When perovskite TbMnO3 is calculated with hybrid DFT (HSE06) (remark: 4f levels left out), the calculated Eg (direct) is 1.89 eV. In the lab, it shows a smallest direct gap of 1.7 eV (single crystal, 295 K, ellipsometry).

We ran hybrid DFT (HSE06) on WSeS (P-3m1) and found that its calculated Eg (direct) is 2.11 eV, its calculated band gap with SOC is 1.33 eV and its calculated smallest same-k valence-to-conduction gap with SOC is 1.88 eV. When WSeS (P3m1) is measured, the optical gap is 1.9 eV (film, 1 layer, 0 K, photoluminescence). When WSeS (alloy, P63/mmc) is measured, the optical gap is 1.77 eV (1 layer, micro-photoluminescence peak).